First-principles data

When C40 VSi₂ is calculated with SevenNet-l3i5 (machine-learned potential), the average volume per atom is 12.8 Å³/atom. In experiments on VSi2 (P6222), the volume is 12.82 Å³/atom (diffraction).

When GdGa₃O₆ (gadolinium gallium oxide) [R3] is calculated with HSE06, the calculated energy band gap is 4.54 eV.

When AgCaTeCl [R-3m] is calculated with LDA, the hole conductivity effective mass (directional harmonic mean) is 0.466 m0, the GH is 14.14 GPa, the Hill-averaged Young's modulus is 39.25 GPa, the second-order elastic constant C11 is 77.49 GPa and the second-order elastic constant C12 is 52.41 GPa.

When NaHF₂ [Pnnm] is calculated with AM05, the average volume per atom is 11.6 Å³/atom. As measured, NaHF2 (R-3m) has a volume of 11.98 Å³/atom (diffraction).